crystal, space group, system, functional, remark, top optical phonon [cm⁻¹], observed
monoclinic Pb₄Se₂STe, "Cm, No. 8", "ε_[001] = +2%, uniaxial", GFN1-xTB (tight binding), without LO-TO splitting, 243, -
ilmenite NbLiO₃, -, -, CHGNet 0.3.0 (machine-learned potential), without LO-TO splitting, 715, "highest zone-centre phonon = 738 cm⁻¹ (powder, Raman scattering)"